{"compound": "Sm3TiBi5", "space_group": "P63/mcm", "method": "r2SCAN+rVV10", "formation energy from the elements [eV/atom]": -0.83}
{"compound": "VO", "space_group": "Pbcm", "system": "double counting: following, kelvin: 600", "method": "PBEsol+DMFT at 600 K, paramagnetic", "paramagnetic DMFT band gap [eV]": 1.3, "largest long-lived local moment along one axis in paramagnetic DMFT [μB]": 2.8, "largest DMFT instantaneous local moment m_inst along the spin quantisation axis [μB]": 2.88}
{"compound": "sodium bismuth titanate", "space_group": "P4mm", "method": "r2SCAN+rVV10", "volume per atom [Å³ per atom]": 12.2}
{"compound": "MgO", "space_group": "F-43m", "system": "no spin", "method": "r²SCAN", "density ρ [g/cm³]": 2.83, "atomisation energy per atom [eV/atom]": 5.11, "measured": "MgO (Fm-3m): cohesive energy = 1000 kJ/mol (not a direct heat of vaporisation); MgO (periclase, Fm-3m): density = 3.56 g/cm³ (listed as specific gravity)"}
{"compound": "potassium hexafluorotantalate", "space_group": "P-31c", "method": "HSE06", "computed band gap [eV]": 8.82}
{"compound": "GdPdAgIn", "space_group": "F-43m", "method": "r²SCAN", "formation energy from the elements [eV/atom]": -0.57}
{"compound": "Tl2HfF6", "space_group": "P-3m1", "method": "r²SCAN", "density ρ [g/cm³]": 7.51, "atomisation energy per atom [eV/atom]": 4.92}
{"compound": "BaMnAsF", "space_group": "P4/nmm", "method": "r2SCAN+U", "net spin moment [μ_B/atom]": 0.00}
{"compound": "UCo2Si2", "space_group": "I4/mmm", "method": "r²SCAN", "shear modulus of elasticity [GPa]": 96.3, "Young's modulus E [GPa]": 239}
{"compound": "magnesium molybdate", "space_group": "Cmcm", "method": "r²SCAN", "formation energy from the elements [eV/atom]": -2.48, "measured": "MgMoO4 (C2/m): formation enthalpy = -1400.1 kJ/mol (298 K)"}
{"compound": "Rb2MgSiO4", "space_group": "Pc", "method": "GGA-PBE", "net spin moment [μ_B/atom]": 0.00}
{"compound": "Fe4(PO4)3(OH)3", "space_group": "C2/c", "method": "r2SCAN+U", "volume per atom [Å³ per atom]": 10.6, "measured": "volume = 10.47 Å³/atom (diffraction)"}
{"compound": "Y5Si3", "space_group": "P63/mcm", "method": "GGA-PBE", "formation energy from the elements [eV/atom]": -0.73}
{"compound": "CoFeF4", "space_group": "I41md", "method": "r2SCAN+U", "volume per atom [Å³ per atom]": 12.0}
{"compound": "ThNi8BeSi4", "space_group": "Ima2", "method": "r²SCAN", "density ρ [g/cm³]": 8.11, "ΔE vs. competing phases [meV/atom]": 36, "atomisation energy per atom [eV/atom]": 5.30, "DOS(E_F) [per eV per atom]": 0.73}
{"compound": "Ag2RuNbO6", "space_group": "C2", "method": "HSE06", "formation energy from the elements [eV/atom]": -1.28}
{"compound": "KInW2O8", "space_group": "R-3", "method": "r²SCAN", "computed band gap [eV]": 4.96}
{"compound": "Sc3Hf8Cu8", "space_group": "I4/mmm", "method": "r²SCAN", "formation energy from the elements [eV/atom]": -0.17}
{"compound": "MnF2", "space_group": "Pa-3", "method": "r2SCAN+U+rVV10", "net spin moment [μ_B/atom]": 0.00}
{"compound": "Hf2MnIr", "space_group": "Fm-3m", "method": "r²SCAN", "density ρ [g/cm³]": 15.23, "atomisation energy per atom [eV/atom]": 6.38, "DOS(E_F) [per eV per atom]": 0.14}
{"compound": "pyrite-type cadmium peroxide", "method": "r2SCAN+rVV10", "shear modulus of elasticity [GPa]": 39, "Young's modulus E [GPa]": 107}
{"compound": "LiZn2InSe4", "space_group": "I-42m", "method": "r²SCAN", "formation energy from the elements [eV/atom]": -0.94}
{"compound": "ScMoI2Cl4", "space_group": "Pmma", "method": "r2SCAN+U", "density ρ [g/cm³]": 3.29}
{"compound": "TaSbO3", "space_group": "F-43m", "method": "HSE06", "computed band gap [eV]": 1.32}
{"compound": "Na3GaS3", "space_group": "P21/c", "method": "r²SCAN", "net spin moment [μ_B/atom]": 0.00}
{"compound": "ordered Cs0.375Rb0.25Na0.375Br", "space_group": "Pmmm", "method": "r2SCAN+rVV10", "computed band gap [eV]": 3.98}
{"compound": "YCuS2", "space_group": "R-3m", "method": "r2SCAN+rVV10", "net spin moment [μ_B/atom]": 0.00}
{"compound": "Li2NbMoO4", "space_group": "P-6m2", "method": "r²SCAN", "largest atomic magnetic moment [μB]": 0.40, "spontaneous magnetization [T]": 0.00, "abs((N_↑ − N_↓)/(N_↑ + N_↓)) at E_F [%]": 0.0, "FM stabilisation energy against the most favourable competing order [meV per magnetic atom]": -4}
{"compound": "Pd2ClF3", "space_group": "Pmn21", "method": "r2SCANh", "largest atomic magnetic moment [μB]": 1.42, "spontaneous magnetization [T]": 0.00}
{"compound": "Na2CrO3", "space_group": "Fddd", "method": "r2SCAN+U", "FM stabilisation energy against the most favourable competing order [meV per magnetic atom]": -9.3}
{"compound": "Cs4CuO4", "space_group": "C2/m", "method": "r2SCAN+rVV10", "computed smallest direct band-gap energy E_g,dir [eV]": 0.38}
{"compound": "VReCl6", "space_group": "P31m", "method": "r2SCAN+rVV10", "formation energy from the elements [eV/atom]": -1.28}